DFT results

1. ordered CdCl₁.₅Br₀.₅ in #156: LDA elastic constant C13 18.60 GPa, elastic constant C33 33.04 GPa, elastic constant C44 9.83 GPa
2. ordered Sn₀.₇₅Ge₀.₂₅O₂ in #121: HSE06@PBE computed energy gap 2.3 eV
3. In2SbAs in P-4m2: SevenNet-0 (machine-learned potential) Hill shear modulus 13.12 GPa, Hill-averaged Young's modulus 35.52 GPa, elastic constant C11 57.44 GPa, elastic constant C12 29.14 GPa, elastic constant C13 33.44 GPa, elastic constant C33 56.48 GPa
4. ordered TlCl₀.₅I₀.₅ in #38, -4.5% uniaxial strain along [100]: GLLB-SC hole eff. mass (directional harmonic avg.) 0.370 m_0
5. Pb₆SSe₃Te₂ in #6, +3% uniaxial strain along [001]: LAK hole eff. mass (directional harmonic avg.) 0.142 m_0
6. Hf₂S₆Zr, isolated sheet, +1.5% biaxial strain in its plane: PBEsol VBM depth below vacuum 6.4 eV
7. N₃PSn in #38: PBEsol volume 14 Å^3/atom
8. SbBN2 in Pmmn: rev-vdW-DF2 unit cell dimension a 2.715 Å, b lattice parameter 4.743 Å, lattice parameter c 7.244 Å, density ρ 5.716 g/cm3, mean NN distance 1.638 Å
9. C₂TaV in #174, at 10 GPa: WC computed energy gap 0.0 eV
10. Mo4S4Se3Te in P3m1: PBE+D3(BJ) volume 19 Å^3/atom
11. Mn₄O₉Ta₂ in #165: r2SCAN total magnetic moment per atom 0.0 Bohr magnetons per atom
12. W2Se3Te in Imm2: optB88-vdW (remark: doubtful: it includes the strain energy of another functional's geometry) E_f -0.4 eV/atom
13. ZrSe2, sheet, +2.4% uniaxial strain along a shortest lattice vector, other dimensions held: PBEsol strain energy per atom 4.577 meV per atom, uniaxial stress (tension positive) 1.525 N/m
14. Li₃Ni₂O₆V in #12: PBE+U unit cell dimension a 12.71 Å, b lattice parameter 2.926 Å, lattice parameter c 6.038 Å, cell angle beta (conventional cell) 103.3 deg
15. S₂V, isolated sheet, +0.75% uniaxial strain in its plane, at right angles to a shortest lattice vector: PBEsol DOS within ~0.2 eV of EF 0.771 states/eV per atom, strain energy per atom 0.542 meV per atom, uniaxial stress (tension positive) 0.733 N/m
16. Ta2CN in Imm2, Imm2 order with 75% unlike pairs: MACE-MPA-0 (machine-learned potential) volume 11 Å^3/atom
17. ordered Zr₀.₅Ti₀.₅N in #164: PBEsol density ρ 6.348 g/cm3, mean NN distance 2.188 Å, unit cell dimension a 3.050 Å, lattice parameter c 5.426 Å, mean distance d_avg of the 6 nearest atoms from the Ti site 2.152 Å
18. NbO₅Ta in #107, at 8 GPa: WC (remark: doubtful) hole eff. mass (directional harmonic avg.) 1.454 m_0
19. cubic In₂S₄Zn: PBEsol unit cell dimension a 10.58 Å, density ρ 4.749 g/cm3, mean NN distance 2.431 Å [experiment: a = 10.59 Å (spinel, prepared at 40 kbar and 670 K, quenched), density = 4.74 g/cm³ (spinel, prepared at 40 kbar and 670 K, quenched)]
20. Ba₃GeSe₄ in #221: HSE06@PBE (remark: doubtful: the k-mesh, or the interpolation on it, may be too coarse) computed energy gap 1.5 eV
21. L12 La3In in Pm-3m: MACE-MPA-0 (machine-learned potential) Hill shear modulus 22.35 GPa, Hill-averaged Young's modulus 55.70 GPa, elastic constant C11 59.90 GPa, elastic constant C12 24.88 GPa, elastic constant C44 26.32 GPa, Poisson's ratio (Voigt–Reuss–Hill average) 0.246
22. diamond-cubic Ge in Fd-3m, at 3 GPa: GFN1-xTB (tight binding) Hill shear modulus 32.82 GPa, Hill-averaged Young's modulus 87.16 GPa, elastic constant C11 118.0 GPa, elastic constant C12 67.64 GPa, elastic constant C44 39.20 GPa, Poisson's ratio (Voigt–Reuss–Hill average) 0.328 [experiment: Ge (Fd-3m) at ambient pressure: shear modulus = 52 GPa (300 K), Poisson's ratio = 0.28; Ge (cubic, Fd-3m) at ambient pressure: Young's modulus = 130.3 GPa (298 K), C11 = 126 GPa (single crystal), C12 = 48 GPa (single crystal, 298 K); Ge (diamond structure, Fd-3m) at ambient pressure: C44 = 67.7 GPa (298 K)]
23. AgIn2 in R3m, at 1.5 GPa: LDA volume 21 Å^3/atom [experiment: AgIn2 (I4/mcm) at ambient pressure: volume = 22.17 Å³/atom (diffraction)]
24. SSeZr, isolated sheet, +3% biaxial strain in its plane: PBEsol minimum optical phonon frequency ω_min at the Γ point (imaginary modes negative) 113.0 cm-1
25. L12 AuCu₃ in #221: PW91 DOS within ~0.2 eV of EF 0.303 states/eV per atom, ⟨vF⟩ 8.957 10⁵ m/s
26. ScNbSi2 in Pmc21, -0.5% biaxial strain in the (001) plane: PBE longest center-to-vertex distance in the Si coordination polyhedron 2.850 Å, (001) out-of-plane strain 0.442 %
27. FeB-type SiTi in #62, at 5 GPa: LDA volume 14 Å^3/atom
28. AlIn2N3 in P-3m1: LDA computed lowest direct bandgap 1.423 eV
29. GeO₈SiZr₂ in #65: PBEsol E_f -2.8 eV/atom
30. I₃Li₆N in #87: PET-OMat-S (machine-learned potential) E_f -1.0 eV/atom
31. C15 CaNi₂, -1.2% biaxial strain in the (001) plane: PET-OMAD-S (machine-learned potential) strain energy per atom 2.057 meV per atom, average in-plane stress (tensile positive) -1.923 GPa
32. BiRuO3 in R3c: PBE E_f -0.9 eV/atom